First-principles data

DFT (PBEsol) gives CdSbO3 [R3] a unit-cell edge length a of 5.665 Å and a length of lattice vector c of 14.57 Å.
r2SCAN meta-GGA gives S substituting for Sb in Ga4SnSb2Se [I-42m] (1 in 8) a unit-cell edge length a of 6.051 Å, a length of lattice vector c of 12.08 Å, an average distance from the dopant site to its 4 nearest neighbors of 2.525 Å and a relative change in volume per atom of -0.864 %.
r2SCAN meta-GGA gives Pt on the Ir site in L12 TaIr3 [Pm-3m] (1 in every 24 substituted) a unit-cell edge length a of 3.907 Å, an average distance from the dopant site to its 12 nearest neighbors of 2.775 Å and a relative change in volume per atom of 0.169 %.
r2SCAN meta-GGA gives P substituting for C (site 4 of 4) in Ta4V3C7 [R-3m] (14.3% P) a unit-cell edge length a of 3.104 Å, a length of lattice vector c of 54.89 Å, an average distance from the dopant site to its 6 nearest neighbors of 2.566 Å and a relative change in volume per atom of 6.657 %.
Experimentally, YNbO4 (C2/c) has a = 7.645, b = 10.999, c = 5.317 Å (structure refinement by Weitzel & Schröcke, on the paper's own axes). r2SCAN meta-GGA predicts that fergusonite yttrium niobate has a unit-cell edge length a of 7.075 Å, a length of lattice vector b of 10.98 Å and a length of lattice vector c of 5.090 Å.
r2SCAN meta-GGA gives WRuNi2 [I4/mmm] a unit-cell edge length a of 3.644 Å, a length of lattice vector c of 7.547 Å, a density of 13.33 g cm⁻³, an average distance from each atom to its closest neighbor of 2.577 Å and a minimum nearest-neighbour distance of 2.577 Å.
r2SCAN meta-GGA predicts that In4P3As [Pmm2] has a unit-cell edge length a of 4.211 Å, a length of lattice vector b of 8.424 Å and a length of lattice vector c of 5.956 Å.
r2SCAN meta-GGA predicts that Nb4Sn3 [I4/mmm] has a unit-cell edge length a of 3.605 Å and a length of lattice vector c of 21.13 Å.